First-principles data

rhombohedral LaAlO3 (space group R-3c); HSE; theoretical largest eigenvalue gap in the neighborhood of the Fermi level: 5.514 eV; theoretical highest occupied to lowest unoccupied eigenvalue gap: 5.514 eV [experiment: band gap = 5.6 eV (single crystal, optical measurement)]
LiTi3O6 (space group R3), neutral titanium vacancy (V_{Ti}) (site 3 of 3), 40-atom cell, from the pure elements; r²SCAN+rVV10 (remark: doubtful: it includes the strain energy of another functional's geometry); ΔE_f: 3.6 eV
Ba2Cu4Zn5 (space group C2/m), platinum at the copper position (Pt_{Cu}) (next to 2 Cu and 4 Zn), 8.33% Pt; r²SCAN; lattice parameter a: 12.98 Å; length of lattice vector b: 5.518 Å; lattice parameter c: 7.926 Å; avg. dopant–NN distance (6 neighbors): 2.561 Å; per-atom volume change ΔV/V_0: 1.141 %
Ru3As2 (space group P-3m1); HSE; theoretical band gap E_g: 0.0 eV
PtNiSb4 (space group P2/m), (110) surface, 12.6 Å film; HSE (remark: doubtful: it includes the strain energy of another functional's geometry); surface formation energy: 0.7 J m-2
Sc2Pt3Sn (space group P-3m1); HSE; density of states within about 0.4 eV of the Fermi energy: 0.388 states/eV per atom
VSn2 (space group P6222); PET-OMat-S (machine-learned potential); isotropic shear modulus μ (Hill approximation): 49.39 GPa; Hill Young's modulus E_H: 123.3 GPa; C11: 133.2 GPa; C12: 39.82 GPa; C13: 56.10 GPa; C33: 174.8 GPa
La4RhPd (space group P4/mcc), (101) surface, 4.7 Å film; HSEsol; density of states within about 0.2 eV of the Fermi energy: 0.778 states/eV per atom
TiWCo8Al2 (space group P3m1); r²SCAN; density of states within about 0.4 eV of the Fermi energy: 0.957 states/eV per atom; spin polarization near E_F: -37.69 %; max. atomic spin moment m_s: 1.809 Bohr magnetons
BaCa2Mg2Sn2 (space group R-3m), (10-11) surface, 8.7 Å film; r²SCAN; surface formation energy: 0.8 J m-2
Ni3Si4 (space group P-1), neutral silicon vacancy (V_{Si}) (6-fold site), 35-atom cell; r²SCAN; density of states within about 0.4 eV of the Fermi energy: 0.352 states/eV per atom
MgPtAgGa (space group F-43m); r²SCAN; volume: 16 Å³ per atom
Ca2NH (space group R-3m), (11-20) surface, 7.1 Å film; r²SCAN+rVV10; surface formation energy: 1.4 J m-2
YAu5 (space group F-43m), neutral Y vacancy, 24-atom cell, Y-rich; HSE (remark: doubtful: it includes the strain energy of another functional's geometry); ΔE_f: 3.7 eV
Ba2HfS2Se2 (space group I4/mmm), (001) surface, 16.2 Å film; HSE; theoretical band gap E_g: 1.4 eV
Pb3SnS4 (space group P21/m), neutral tin vacancy (V_{Sn}), 32-atom cell, from the pure elements; LDA (remark: doubtful: it includes the strain energy of another functional's geometry); ΔE_f: 2.3 eV
Cu8In (space group I4/mmm); HISS; theoretical band gap E_g: 0.0 eV
LaPbO2Cl (space group P21/m), barium at the lanthanum position (Ba_{La}), 1 in 6; PET-OMat-S+D3(BJ) (machine-learned potential); substitution energy E_sub: 2.9 eV
SnGe2Si2 (space group P-1); GGA-PBEsol; theoretical highest occupied to lowest unoccupied eigenvalue gap: 0.150 eV
gray As (space group R-3m), sheet, 2 layers; r²SCAN+D3(BJ) (remark: doubtful); energy of cleavage: 0.4 J m-2
Cu4CrSe4 (space group I-42m), neutral copper on the selenium site (Cu_{Se}), 36-atom cell; r²SCAN; average outward breathing displacement of the defect's nearest neighbours: 0.028 Å; maximum atomic displacement in the host lattice: 0.238 Å
Ba2Bi2O2Te3 (space group C2/m), (010) surface, 8.7 Å film; r²SCAN; E_vac − E_CBM: 3.0 eV
Cr9CoIr2 (space group Immm); PBEsol+DMFT; maximum PM-phase persistent d-shell moment: 0.787 Bohr magnetons; largest instantaneous d-shell magnetic moment: 2.018 Bohr magnetons; m*/m_band: 1.542
Ta4CoP (space group I422), neutral phosphorus vacancy (V_{P}), 24-atom cell; HSE; density of states within about 0.4 eV of the Fermi energy: 0.622 states/eV per atom
Zr8CuNiGa2 (space group P422); r²SCAN; ΔH_f: -0.3 eV per atom
SrNi2Ge (space group P63/mmc), neutral strontium vacancy (V_{Sr}), 32-atom cell, from the pure elements; GGA-PBEsol; ΔE_f: 2.9 eV
Ni3Fe (space group P4/nmm); GGA-PBEsol; density of states within about 0.4 eV of the Fermi energy: 1.315 states/eV per atom; spin polarization near E_F: -44.94 %; max. atomic spin moment m_s: 2.405 Bohr magnetons [experiment: Ni3Fe (Pm-3m): ordered moment = 3 μB (for Fe, ordered alloy, approximate value, neutron scattering)]
CSiGe2 (space group Pmn21); r²SCAN; ΔH_f: 0.3 eV per atom
Au3Sb2 (space group R-3m), (11-20) surface, 4.0 Å film; HSE; theoretical band gap E_g: 0.0 eV
WReSeS3, isolated sheet; LDA; density of states within about 0.4 eV of the Fermi energy: 0.421 states/eV per atom
Zr4ZnO2 (space group P21/m), neutral zirconium vacancy (V_{Zr}) (16-fold site), 28-atom cell; r²SCAN; maximum atomic displacement in the host lattice: 0.406 Å
Zr4CrZn3 (space group P4/mmm), (110) surface, 6.9 Å film; GGA-PBEsol; workfunction: 4.1 eV